DFT results

Task: estimate the PBE result for monoclinic PdNi3Si4 in Pm, no. 6.
Answer: atomic volume 13.0 Å³ per atom

Q: What does r2SCAN give for MgHgSeTe in R3m (-4.5% uniaxial strain along [1-100], other dimensions held) (remark: without LO-TO splitting)?
A: The maximum zone-center phonon frequency (no LO-TO splitting) is 272 1/cm.

Q: What does PBE give for monoclinic ordered In0.5Ga0.5N in Cm, no. 8 (uniaxially strained by +1.5% along [100]) (remark: doubtful: the gap is so narrow that the bands may be inverted)?
A: The electron effective mass m* is 0.05 m_e.

Q: What does MACE-MPA-0 (machine-learned potential) give for HfOs in Pm-3m (+1% biaxial strain in the (111) plane)?
A: The ΔE vs. the undeformed cell is 4.476 meV atom⁻¹ and the average in-plane stress (σxx + σyy)/2 (tensile > 0) is 4.118 GPa.

Task: estimate the PBE result for tetragonal ScCu2 in I4/mmm, no. 139 (remark: doubtful: it includes the strain energy of another functional's geometry).
Answer: formation energy from the elements -0.26 eV per atom

Task: estimate the GFN1-xTB (tight binding) result for Ag2ClBr in R-3m (+3% biaxial strain in the (0001) plane, other dimensions held).
Answer: ΔE vs. the undeformed cell 14.96 meV atom⁻¹ and average in-plane stress (σxx + σyy)/2 (tensile > 0) 3.187 GPa

Q: What does PBE+D3(BJ) give for trigonal Mo3ReS4Se4 in P3m1, no. 156 (pressure: 1 GPa)?
A: The magnetic moment per atom is 0.00 μ_B/atom.

Task: estimate the PBEsol result for trigonal Hg2Cd2S3Se in P3m1, no. 156.
Answer: C44 13.48 GPa, Poisson's ratio (Voigt–Reuss–Hill average) 0.376, longitudinal sound velocity vl (polycrystalline) 3.519 km s⁻¹, polycrystalline transverse sound velocity 1.571 km s⁻¹ and elastic Debye temperature θD 178.1 K

Q: What does PBEsol give for gamma′-Ni3Al in Pm-3m (+1.6% uniaxial strain along [001])?
A: The theoretical Eg is 0.00 eV.
Experiment gives unstrained Ni3Al (Cu3Au type, Pm-3m) a band gap of 0 eV (a metal, no gap).

Task: estimate the WC result for rhombohedral CuBiTe2 in R-3m, no. 166.
Answer: density of states within about 0.2 eV of the Fermi energy 0.324 states/eV per atom and average electron speed at the Fermi level 6.573 10⁵ m/s

Task: estimate the SevenNet-l3i5+D3(BJ) (machine-learned potential) result for SnCl4 in P2/c (+0.8% biaxial strain in the (001) plane).
Answer: atomic volume 27.6 Å³ per atom

Q: What does r2SCAN give for B2 ScCu in Pm-3m, no. 221?
A: The atomic volume is 17.0 Å³ per atom.
In the lab, it shows a volume of 17.26 Å³/atom (diffraction).

Q: What does PBE give for orthorhombic In2GaV2Sb5 in Imm2, no. 44?
A: The atomic volume is 32.5 Å³ per atom.

Task: estimate the MACE-MPA-0 (machine-learned potential) result for WMo4 in Fmmm (+2% biaxial strain in the (001) plane).
Answer: atomic volume 16.1 Å³ per atom

Q: What does PBE give for antiperovskite Co3SnC ((001)-plane biaxial strain: +1.2%)?
A: The atomic volume is 11.5 Å³ per atom.

Q: What does LDA give for SrRh2 in Fd-3m?
A: The atomic volume is 17.9 Å³ per atom.

Task: estimate the LDA result for rhombohedral Li2TaSbO6 in R3, no. 146 (remark: without LO-TO splitting).
Answer: maximum zone-center phonon frequency (no LO-TO splitting) 863 1/cm

Q: What does PBEsol give for kappa-AlCo3C in Pm-3m, no. 221?
A: The bulk modulus is 257 GPa.

Q: What does LDA give for Li5InN2Te in P4/mmm?
A: The bulk modulus is 51 GPa.

Task: estimate the rVV10 result for trigonal Pb2V2Te5 in P-3m1, no. 164.
Answer: atomic volume 30.4 Å³ per atom

Task: estimate the PBE result for trigonal LuTiSeO6 in P312, no. 149 (in the LuTiSO6 lattice).
Answer: density of states within about 0.2 eV of the Fermi energy 0.482 states/eV per atom

Q: What does SevenNet-0 (machine-learned potential) give for RuAl in Pm-3m (on the lattice of CoAl)?
A: The Voigt–Reuss–Hill shear modulus is 39.60 GPa, the Hill-averaged Young's modulus is 115.3 GPa, the C11 is 448.9 GPa, the C12 is 420.2 GPa, the C44 is 75.97 GPa and the Poisson's ratio (Voigt–Reuss–Hill average) is 0.455.
As measured, unstrained RuAl (B2, Pm-3m) has a Young's modulus of 267 GPa.

Q: What does r²SCAN+D3(BJ) give for hexagonal ordered GaTe0.75Se0.25 in P-6m2, no. 187?
A: The formation energy from the elements is -0.46 eV per atom.

Task: estimate the r2SCAN result for hexagonal MgS in P6_3mc, no. 186 (remark: without LO-TO splitting).
Answer: maximum zone-center phonon frequency (no LO-TO splitting) 402 1/cm
In the lab, MgS (Fm-3m) shows a highest zone-centre phonon of 240 cm⁻¹ (infrared spectroscopy).